First-principles data

## VSiB (space group Cmcm)
PBEsol results
formation energy from the elements: -0.67 eV/atom

## CdAlGe₃Si₃AsSe (space group R3m)
r2SCAN results
formation energy from the elements: -0.11 eV/atom

## SrTi₂SnO₆ (space group I4mm)
r2SCAN results
formation energy from the elements: -2.95 eV/atom

## KLiNb₂Se₄ (space group P-3m1)
r2SCAN+rVV10 results
formation energy from the elements: -1.22 eV/atom

## InGa₃N₄ (space group P6₃mc)
r2SCAN results
formation energy from the elements: -0.49 eV/atom

## K₂BeSi₄ (space group F-43m)
r2SCAN results
formation energy from the elements: 0.00 eV/atom

## La₂BeSiO₆ (space group C2)
r2SCAN results
formation energy from the elements: -3.36 eV/atom

## PtSnTe (space group Pca2₁)
r2SCAN+rVV10 results
formation energy from the elements: -0.58 eV/atom

## SrPbTi2S6 (space group P21/m)
r2SCAN results
formation energy from the elements: -1.51 eV/atom

## GaSe (space group P-6m2)
optB86b-vdW results
formation energy from the elements: -0.56 eV/atom
observed: formation enthalpy -159 kJ/mol (298 K)

## Li₃BiTe (space group I4/mmm)
r2SCAN+rVV10 results
formation energy from the elements: -0.80 eV/atom

## Au3Ge2Si3P6 (space group I-43m)
r2SCAN results
formation energy from the elements: -0.15 eV/atom

## Hg₂In₄O₂SeS₄Cl₂ (space group Pm)
r2SCAN+rVV10 results
formation energy from the elements: -0.98 eV/atom

## CdSn₂GeSe₄ (space group R3m)
r2SCAN results
formation energy from the elements: -0.40 eV/atom

## Au3Sn2Si3P6 (space group I-43m)
r2SCAN+rVV10 results
formation energy from the elements: -0.17 eV/atom

## Li₅Zr₅Os₄AlSn₅ (space group I-4)
r2SCANh results
formation energy from the elements: -0.48 eV/atom